Simulation summary

Q: What does GGA-PBE give for GaAl2P2Sb (space group P3m1)?
A: The atomic volume is 23.9 Å3/atom.

Q: What does MACE-MPA-0 (machine-learned potential) give for LaPdGa2 intermetallic (space group Cmmm, no. 65) (-2% uniaxial strain along [001])?
A: The atomic volume is 21.5 Å3/atom.

Task: estimate the GGA-PBE result for YGa2 intermetallic (space group P6/mmm, no. 191).
Answer: atomic volume 21.1 Å3/atom
In the lab, it shows a volume of 21.10 Å³/atom (diffraction).

Q: What does DFT-LDA give for Zn8S7Se (space group P3m1) (+3% uniaxial strain along [0001])?
A: The atomic volume is 19.2 Å3/atom.

Q: What does GGA-PBE give for SnSi5C6 (space group P3m1, no. 156)?
A: The atomic volume is 11.4 Å3/atom.

Q: What does PBE+U give for the gadolinium iridium germanide Gd4Ir9Ge5 (space group R-3m, no. 166)?
A: The atomic volume is 17.8 Å3/atom.

Task: estimate the GGA-PBEsol result for CoPd (space group R-3m) (-1% uniaxial strain along [0001]).
Answer: atomic volume 12.7 Å3/atom

Task: estimate the DFT-LDA result for tetragonal RuTa (-1% biaxial strain in the (001) plane).
Answer: atomic volume 15.1 Å3/atom
As measured, unstrained RuTa (P4/mmm) has a volume of 15.37 Å³/atom (diffraction).

Q: What does GGA-PBE give for NdMnAl4 (space group Cmcm)?
A: The atomic volume is 18.7 Å3/atom.

Task: estimate the r²SCAN result for Hf3Ti2Ga3 intermetallic (space group P63/mcm, no. 193) (+1.2% biaxial strain in the (0001) plane).
Answer: atomic volume 18.4 Å3/atom

Task: estimate the GGA-PBE result for Al4PAsSb2 (space group P3m1, no. 156).
Answer: atomic volume 26.0 Å3/atom

Task: estimate the PET-OMat-S+D3(BJ) (machine-learned potential) result for GeSi2O6 (space group C222, no. 21).
Answer: atomic volume 14.7 Å3/atom

Q: What does DFT-LDA give for AlCuI3Br (space group Cm, no. 8)?
A: The atomic volume is 28.5 Å3/atom.

Task: estimate the GGA-PBE result for NiCoGeSi (space group P21, no. 4).
Answer: atomic volume 12.0 Å3/atom

Q: What does GGA-PBE give for the tungsten vanadium oxide W3VO8 (space group Cmmm, no. 65) (remark: doubtful)?
A: The atomic volume is 11.0 Å3/atom.

Task: estimate the optB88-vdW result for Ge5Si (space group Imm2, no. 44) (+1% biaxial strain in the (001) plane).
Answer: atomic volume 23.9 Å3/atom

Q: What does GGA-PBEsol give for zincblende CdTe (space group F-43m, no. 216)?
A: The atomic volume is 34.2 Å3/atom.
Experimentally, CdTe (F-43m) has a volume of 34.01 Å³/atom (diffraction).

Q: What does r²SCAN give for the gallium oxide Ga3O4 (space group Fd-3m, no. 227)?
A: The atomic volume is 10.9 Å3/atom.

Task: estimate the PBE+U result for the lutetium manganese platinum oxide Lu2MnPtO6 (space group P21/c, no. 14).
Answer: atomic volume 11.8 Å3/atom

Task: estimate the r²SCAN result for Rb2FBr (space group P4/mbm, no. 127).
Answer: atomic volume 30.5 Å3/atom

Q: What does GGA-PBEsol give for ordered Hf0.4Ti0.6N (space group C2/m, no. 12) (-1.6% biaxial strain in the (001) plane)?
A: The atomic volume is 10.0 Å3/atom.

Q: What does MACE-MPA-0 (machine-learned potential) give for ordered Ta0.25Nb0.75N (space group C2/m, no. 12) (at 5 GPa)?
A: The atomic volume is 11.0 Å3/atom.

Q: What does SevenNet-0 (machine-learned potential) give for B20 FeSi?
A: The atomic volume is 11.0 Å3/atom.

Task: estimate the GGA-PBEsol result for Hg2SeTe (space group R3m).
Answer: atomic volume 31.8 Å3/atom

Task: estimate the CHGNet 0.3.0 (machine-learned potential) result for ordered Mg0.5Hg0.5Se (space group P-4m2, no. 115).
Answer: atomic volume 29.0 Å3/atom

Task: estimate the PET-MAD-S 1.6 (machine-learned potential) result for the zirconium sulfide ZrS (space group P4/nmm, no. 129) (+1% biaxial strain in the (100) plane).
Answer: atomic volume 18.9 Å3/atom
Experiment gives unstrained ZrS (P4/nmm) a volume of 19.88 Å³/atom (diffraction).

Task: estimate the GGA-PBEsol result for Hf5CN4 (space group R-3m).
Answer: atomic volume 11.6 Å3/atom

Task: estimate the r²SCAN result for β-Si3N4 (space group P63/m, no. 176) (-2.4% biaxial strain in the (0001) plane).
Answer: atomic volume 10.0 Å3/atom
Experiment gives unstrained Si3N4 (P63/m) a volume of 10.40 Å³/atom (295 K, diffraction).

Task: estimate the EAM (force field) result for NiCu3 intermetallic (space group Cmmm, no. 65).
Answer: atomic volume 11.9 Å3/atom

Task: estimate the r²SCAN result for Zn2InAl3O8 (space group R-3m).
Answer: atomic volume 10.2 Å3/atom

Task: estimate the PET-OMat-S (machine-learned potential) result for the strontium manganese titanium selenide SrMnTiSe4 (space group Imma, no. 74) (-3% biaxial strain in the (001) plane).
Answer: atomic volume 25.5 Å3/atom

Q: What does PET-OMAD-S (machine-learned potential) give for the lithium carbide LiC (space group Immm, no. 71)?
A: The atomic volume is 11.4 Å3/atom.
In experiments on it, the volume is 11.99 Å³/atom (diffraction).